DFT results

Calculations on Ti3Se4Te2 [P-3m1] with PBE yield a computed band gap of 0.00 eV. With PBEsol, we obtain for Ni<sub>2</sub>ZnSi [Fm-3m, cubic] (cell parameters taken from Ni<sub>2</sub>ZnGe) a mean nearest-neighbour (NN) spacing of 2.478 angstrom and a mean distance between the silicon site and the 8 closest atoms of 2.478 angstrom. With PBE, we obtain for BaSi<sub>6</sub>N<sub>8</sub> [Imm2, orthorhombic] ((100) biaxial strain, ε = +0.5%) a mean atomic volume of 12.3 Å3/atom. Calculations on Ga<sub>5</sub>AlN<sub>6</sub> [R3, rhombohedral] with HSE06@PBE yield a computed band gap of 3.33 eV. With PBEsol, we obtain for Ru<sub>3</sub>Ir<sub>2</sub>Co [C2/m, monoclinic] ((100) biaxial strain, ε = +0.5%) an a of 8.785 angstrom, a b of 2.673 angstrom, a unit cell dimension c of 7.467 angstrom, a mass density of 15.67 g cm⁻³, a mean nearest-neighbour (NN) spacing of 2.605 angstrom and a shortest bond length from Co to its first coordination sphere of 2.593 angstrom. With vdW-DF-C09, we obtain for BaSrTi2O6 [Pm] (at 3 GPa) (remark: doubtful) an electron effective mass of 0.56 m_0. With rev-vdW-DF2, we obtain for ScGe<sub>2</sub>SbTe<sub>5</sub> [P3m1, trigonal] a mean atomic volume of 29.2 Å3/atom. Calculations on InAlSb<sub>2</sub> [P-4m2, tetragonal] (applied [001]–[110] shear of +1.5%) with HSE06@PBE yield a computed band gap of 1.27 eV. With MACE-MPA-0+D3(BJ) (machine-learned potential), we obtain for YScHf<sub>2</sub>O<sub>7</sub> [C2, monoclinic] a compression modulus of 99 GPa. Calculations on MgGa<sub>2</sub>GeN<sub>4</sub> [Pmm2, orthorhombic] ((001) biaxial strain, ε = -1%) with PBEsol yield a longest center-to-vertex distance in the N coordination polyhedron of 2.085 angstrom and a strain perpendicular to the (001) plane of 1.147 %. Calculations on AlB<sub>7</sub>N<sub>8</sub> [Cm, monoclinic] with GLLB-SC (remark: doubtful) yield a hole eff. mass (directional harmonic avg.) of 1.167 m_0. With AM05, we obtain for MgS [P63mc] (-2.25% biaxial strain in the (11-20) plane) a computed minimum direct band gap of 3.445 eV. Calculations on stannite Ag<sub>2</sub>CoSnS<sub>4</sub> with PBEsol yield a density of states within about 0.2 eV of the Fermi energy of 0.443 states/eV per atom, a degree of spin polarisation around E<sub>F</sub> of -56.76 % and a highest spin moment of any atom of 1.934 μ_B. Calculations on wurtzite aluminum antimonide [P6<sub>3</sub>mc, hexagonal] ((0001) biaxial strain, ε = +0.75%) with LDA yield a mean atomic volume of 29.1 Å3/atom. When unstrained AlSb (F-43m) is measured, the volume is 28.86 Å³/atom (diffraction). With PBEsol, we obtain for Zr<sub>2</sub>Ag [I4/mmm, tetragonal] a lowest optical phonon frequency at Γ (imaginary shown as negative) of 118.8 cm^-1. Calculations on Hf<sub>2</sub>Mo<sub>3</sub>N<sub>5</sub> [I4/mmm, tetragonal] with SCAN (remark: doubtful: it includes the strain energy of another functional's geometry) yield a formation energy per atom of -0.93 eV per atom. With PBEsol, we obtain for dhcp Al [P63/mmc] (+3% biaxial strain in the (0001) plane) an a of 2.922 angstrom, a unit cell dimension c of 9.060 angstrom, a mass density of 2.676 g cm⁻³, a mean nearest-neighbour (NN) spacing of 2.824 angstrom, a shortest bond length from Al to its first coordination sphere of 2.824 angstrom and a longest center-to-vertex distance in the Al coordination polyhedron of 2.922 angstrom. Measurements on unstrained Al (phase not stated) find a density of 2.7 g/cm³ (293 K, cubic). With rSCAN, we obtain for silver arsenide [P6<sub>3</sub>/mmc, hexagonal] a density of states within about 0.2 eV of the Fermi energy of 0.172 states/eV per atom. With PBEsol, we obtain for CsPbBrCl<sub>2</sub> perovskite [P4/mmm, tetragonal] a computed band gap of 1.53 eV. In the lab, CsPbBrCl2 (alloy, Pnma) shows a band gap of 2.88 eV. With PBEsol, we obtain for hcp ruthenium an out-of-plane (c-axis) ρλ product of 3.792 10⁻¹⁶ Ω m². Calculations on the lead hafnium niobium oxide Pb2HfNbO6 [P4/mmm, No. 123] with MACE-MPA-0 (machine-learned potential) yield a mean atomic volume of 14.1 Å3/atom. With MACE-MPA-0 (machine-learned potential), we obtain for strontium iodide [Fm-3m, cubic] a longitudinal wave speed c<sub>L</sub> in a polycrystal of 2.653 km/s, a transverse wave speed c<sub>T</sub> in a polycrystalline solid of 1.027 km/s and a Debye temperature Θ<sub>D</sub> from the average sound velocity of 98.59 K. Calculations on body-centered cubic platinum with GFN1-xTB (tight binding) yield an energy with respect to the hexagonal close-packed structure of 44.88 meV atom⁻¹. With r2SCAN, we obtain for rock-salt cobalt(II) oxide [Fm-3m, cubic] (remark: not the ground state) a mass density of 6.631 g cm⁻³, a mean nearest-neighbour (NN) spacing of 2.109 angstrom, an a of 4.218 angstrom and a mean distance between the cobalt site and the 6 closest atoms of 2.109 angstrom. In the lab, CoO (Fm-3m) shows a density of 6.45 g/cm³ (fcc) and a = 4.26 Å (rock-salt). With LDA, we obtain for Cu<sub>2</sub>InGaO<sub>4</sub> [P-3m1, trigonal] a mean atomic volume of 11.9 Å3/atom. Calculations on 2H-silicon carbide [P6<sub>3</sub>mc, hexagonal] (-0.5% strain applied along the [11-20] axis) with SevenNet-l3i5 (machine-learned potential) yield a mean atomic volume of 10.5 Å3/atom. Experiment gives unstrained SiC (P63mc) a volume of 10.34 Å³/atom (diffraction). With GW (G0W0@PBE), we obtain for Mg3SSe2 [P3m1] (-0.5% uniaxial strain along [11-20]) a computed minimum direct band gap of 3.875 eV. Calculations on terbium phosphide [I4/mmm, tetragonal] with PBE yield a net magnetization of 0.00 μ_B/atom. With MACE-MPA-0 (machine-learned potential), we obtain for FeCoSi<sub>4</sub> [R-3m, rhombohedral] ((0001) biaxial strain, ε = -2.4%) a mean atomic volume of 12.7 Å3/atom. Calculations on a 2D form of W<sub>2</sub>ReMoO<sub>8</sub> (-0.75% in-plane biaxial strain) with PBEsol yield a computed band gap of 0.00 eV. Calculations on ZrTaCu<sub>2</sub> [P4mm, tetragonal] (under 6 GPa) with PBE yield a mean atomic volume of 15.6 Å3/atom. Calculations on FeNbS4 [P-6m2] (no spin) with r²SCAN+rVV10 (remark: doubtful: it includes the strain energy of another functional's geometry) yield an energy difference E − E(FM start) of 393.9 meV per Fe atom.